When scandium(III) sulfide [#12] (uniaxial [010] strain of -2.25%) is calculated with GGA-PBEsol (remark: doubtful), the static dielectric constant κ is 20.6.
We ran PBEsol+DMFT on ZrFe5 [F-43m] (at 5 GPa) and found that its largest local d moment surviving at long times in the paramagnet is 2.496 Bohr magnetons and its maximum short-time (τ = 0) d-shell moment is 2.749 Bohr magnetons.
We ran GGA-PBEsol on Mn₂AlGe [#107] and found that its ⟨vF⟩ is 2.030 10⁵ m/s.
When Rh3NiGa2 [P-3m1] (+0.75% shear strain between [0001] and [11-20]) is calculated with PET-OMat-S (machine-learned potential), the lowest zone-center optical phonon frequency (negative if imaginary) is 111.8 cm-1.
When LaHF₂ [#160] is calculated with TASK (remark: doubtful), the mh* (harmonic average over directions) is 4.087 m_e.
We ran GW (G0W0 from HSE06) on half-Heusler LiCaP [F-43m] and found that its calculated band gap is 3.17 eV.
When BaRh₂GeAs [#107] (+3% (001) biaxial strain) is calculated with vdW-DF2, the calculated band gap is 0.00 eV.
We ran HSE06 hybrid DFT on Cd₃HgZn₂Te₆ [#156] (1 GPa) and found that its V/N is 32.5 Å³ per atom.
When TaNiGe2 [P4/mmm] is calculated with HISS, the density of states within about 0.2 eV of the Fermi energy is 0.599 states/eV per atom and the ⟨vF⟩ is 3.987 10⁵ m/s.
We ran HSE06 hybrid DFT on Zr₂Si₂TeSe [#99] and found that its lowest zone-center optical phonon frequency (negative if imaginary) is 88.42 cm-1.
When hexagonal gallium(III) sulfide (-1% (0001) biaxial strain) is calculated with r2SCAN meta-GGA, the V/N is 21.6 Å³ per atom. As measured, unstrained Ga2S3 (Cc) has a volume of 21.34 Å³/atom (294 K, diffraction).
When Ti₂NiAg [#99] is calculated with HSE06 hybrid DFT (remark: without LO-TO splitting), the ω_max(Γ) is 324 cm-1.
When alpha-tellurium dioxide is calculated with GGA-PBEsol, the average electronic part of the relative permittivity is 6.026, the orientationally averaged refractive index in the long-wavelength limit is 2.455 and the optical birefringence (extraordinary minus ordinary) is 0.167. Measurements on it find an electronic permittivity of 5.38 (alpha, tetragonal paratellurite, single crystal, along c, 300 K, FT-IR reflectance), a refractive index of 2.35 and a size of the birefringence of 0.16 (paratellurite, single crystal, at 589 nm).
We ran PBEsol+DMFT on SrHfNiAs₂ [#119] and found that its largest local d moment surviving at long times in the paramagnet is 0.034 Bohr magnetons and its maximum short-time (τ = 0) d-shell moment is 0.988 Bohr magnetons.
When Fe4Al3Ge [Im-3m] is calculated with PBEsol+DMFT, the largest local d moment surviving at long times in the paramagnet is 0.395 Bohr magnetons, the maximum short-time (τ = 0) d-shell moment is 1.670 Bohr magnetons and the effective mass enhancement is 1.538.
We ran r2SCAN+SOC on Pb₆S₅Se [#12] and found that its V/N is 26.9 Å³ per atom.
When Mg₂Hg₂S₃Te [#65] is calculated with GGA-PBEsol (remark: without LO-TO splitting), the ω_max(Γ) is 232 cm-1.
When V₂Pd [#129] is calculated with PET-OMat-S (machine-learned potential) (remark: without LO-TO splitting), the ω_max(Γ) is 307 cm-1.
We ran HISS on MgRh2NiC [P4/mmm] (-2.4% biaxial strain in the (110) plane) and found that its V/N is 11.7 Å³ per atom.
When C5N4 [R3c] (at 0.5 GPa) is calculated with HSE06+D3, the V/N is 14.2 Å³ per atom.
When RhCuAl₂ [#225] is calculated with PET-OMat-S (machine-learned potential), the Hill shear modulus is 51.04 GPa, the Young's modulus (Voigt–Reuss–Hill average) is 137.7 GPa, the C11 is 178.9 GPa, the C12 is 138.1 GPa, the C44 is 92.54 GPa and the Poisson's ratio νH in the Hill approximation is 0.349.
When HfRuGa₅ [#123] is calculated with r2SCAN meta-GGA, the V/N is 16.7 Å³ per atom.
When Sr₂CuPbTe₄ [#10] is calculated with r2SCAN meta-GGA, the formation enthalpy is -0.93 eV/atom.
We ran optB88-vdW on SrPbCl4 [P4/mmm] and found that its V/N is 29.0 Å³ per atom.
When cubic zinc telluride (-1% (001) biaxial strain) is calculated with GGA-PBEsol, the E_strain is 1.188 meV/atom and the average in-plane stress (tensile positive) is -0.690 GPa.
When tribarium silicate [#140] is calculated with HSE06 hybrid DFT, the calculated lowest direct band-gap energy E_dir is 5.039 eV.
We ran DFT-LDA on MgZr₃ [#139] (+0.75% (001) biaxial strain) (remark: doubtful: the average over energy may be far from the value at the Fermi level itself, and can even change the other way) and found that its density of states within about 0.2 eV of the Fermi energy is 0.852 states/eV per atom.
We ran DFT-LDA on Na₂InSbI₃Br₃ [#1] and found that its formation enthalpy is -1.32 eV/atom.
We ran GGA-PBEsol on ZrZn₅ [#65] and found that its bulk modulus B0 is 104 GPa.
When TaW₃ [#63] is calculated with MACE-MPA-0 (machine-learned potential), the lowest zone-center optical phonon frequency (negative if imaginary) is 132.7 cm-1.
We ran PET-OMAD-S (machine-learned potential) on Pt₂AgZn [#47] and found that its Hill shear modulus is 41.42 GPa, its Young's modulus (Voigt–Reuss–Hill average) is 115.4 GPa, its Poisson's ratio νH in the Hill approximation is 0.393, its longitudinal acoustic velocity (polycrystalline average) is 3.869 km s⁻¹, its polycrystalline transverse sound velocity is 1.623 km s⁻¹ and its Debye temperature from elastic wave velocities is 222.2 K.
When TiV2Ir [F-43m] is calculated with HSE06 hybrid DFT (remark: doubtful: it includes the strain energy of another functional's geometry), the formation enthalpy is -0.58 eV/atom.